DFT results

At the r2SCAN level, Mo1 O4 Tm1 [P1̄] shows a V/N of 12.6 Å³/atom. At the HSEsol level, Al31 P16 Sb16 Sc1 [C2] shows a V/N of 24.2 Å³/atom. At the r²SCAN+rVV10 level, BaPdAuBi2 [P21/m] shows a V/N of 27.4 Å³/atom. At the r2SCAN level, Ca3 Ge4 Pd4 [Immm] shows a V/N of 20.4 Å³/atom. At the r2SCAN level, As1 Fe4 Ni15 [P4/mmm] shows a V/N of 10.9 Å³/atom. According to HSE06+D3, Al1 O2 Rb1 [Fd3̄m] has a V/N of 15.8 Å³/atom. In experiments on it, the volume is 15.47 Å³/atom (diffraction). According to r²SCAN+rVV10, La3 Pt4 Zn4 [Immm] has a V/N of 20.1 Å³/atom. At the r2SCAN level, As1 La3 S6 [Cmc2₁] shows a V/N of 27.6 Å³/atom. At the r2SCAN level, N5 Sc3 Zr2 [C2/m] shows a V/N of 11.6 Å³/atom. At the r2SCAN level, Cu2 O2 S2 Sr2 Zn1 [I4/mmm] shows a V/N of 15.7 Å³/atom. According to r2SCAN, Al1 Pr1 Zn1 [C2/m] has a V/N of 22.4 Å³/atom. According to HSE06+D3, Cu2 Ge1 S2 Te2 Zn1 [Fmm2] has a V/N of 21.9 Å³/atom. According to r2SCAN, Nd4 O14 Ti1 Zr3 [R3̄m] has a V/N of 13.6 Å³/atom. At the r²SCANh level, Cd15 Mg8 S24 Sn1 [P1] shows a V/N of 24.6 Å³/atom. According to r2SCAN, Ge1 Ir2 Y2 [C2/c] has a V/N of 20.1 Å³/atom. At the HSE06+D3 level, LiZnSb [P63mc] shows a V/N of 19.0 Å³/atom. According to HSE06, Ga16 La15 O48 Y1 [R32] has a V/N of 11.7 Å³/atom. At the r2SCAN level, Ga1 La3 Ni3 [Cmcm] shows a V/N of 21.2 Å³/atom. At the HSE06 level, pyrochlore Y2Hf2O7 [Fd-3m] shows a V/N of 13.0 Å³/atom. At the r2SCAN level, Bi15 Lu1 O64 V16 [I4̄m2] (NM calculation) shows a V/N of 14.2 Å³/atom. According to r²SCANh, As1 Ga3 O7 [R3m] (NM calculation) has a V/N of 11.4 Å³/atom. At the r2SCAN level, V12Al3C8 [P63/mcm] shows a V/N of 10.8 Å³/atom. According to r2SCAN, Ag2 Cd1 O4 Si1 [P1] (NM calculation) has a V/N of 13.5 Å³/atom. According to r²SCAN+rVV10, Ga1 Sc2 Te1 [P6₃/mmc] has a V/N of 23.5 Å³/atom.